HSE06+D3(BJ) gives BiAt3 (R-3) an atomic volume of 42.0 Å³ per atom.
GGA-PBEsol gives ordered LaPd2As1.5Sb0.5 (P-4m2, tetragonal) an atomic volume of 19.9 Å³ per atom.
GGA-PBEsol predicts that MgS2 (R-3m, rhombohedral) has an atomic volume of 20.2 Å³ per atom.
GGA-PBEsol gives RbCN (Pmmn) an atomic volume of 25.6 Å³ per atom.
r²SCAN predicts that InPd4Au (Cmmm, orthorhombic) has an atomic volume of 16.1 Å³ per atom.
r²SCAN gives Pb3CoSc3Ge2 (P-62m, hexagonal) an atomic volume of 21.3 Å³ per atom.
r²SCAN gives Y6As2SbBi3 (C2/m, monoclinic) (-3% uniaxial strain along [100]) an atomic volume of 28.3 Å³ per atom.
PET-OMat-S (machine-learned potential) gives Cs2NbBr4I2 (I4/mmm) an atomic volume of 41.6 Å³ per atom.
PET-OMat-S (machine-learned potential) predicts that Zr2Fe2Cu (C2/c) has an atomic volume of 15.7 Å³ per atom.
DFT-LDA predicts that B3P2As (P3m1, trigonal) has an atomic volume of 11.9 Å³ per atom.
SevenNet-0 (machine-learned potential) gives CuInSbSe4 (Imma) an atomic volume of 25.5 Å³ per atom.
r²SCAN gives Co2W (C2/m, monoclinic) (remark: doubtful: the run may have ended in a false, metastable or unconverged electronic or spin state) an atomic volume of 11.9 Å³ per atom.
DFT-LDA predicts that rock salt cadmium monosulfide (+2.4% biaxial strain in the (111) plane) has an atomic volume of 19.6 Å³ per atom. In the lab, unstrained CdS (F-43m) shows a volume of 24.81 Å³/atom (diffraction).
HSE predicts that Ba3C (Cmme, orthorhombic) has an atomic volume of 44.2 Å³ per atom.
MACE-MPA-0 (machine-learned potential) predicts that AlGa2P3 (P3m1, trigonal) has an atomic volume of 20.8 Å³ per atom.
r²SCAN predicts that Hf2S3 (C2/m, monoclinic) (remark: doubtful: two programs disagree under PBEsol) has an atomic volume of 19.6 Å³ per atom.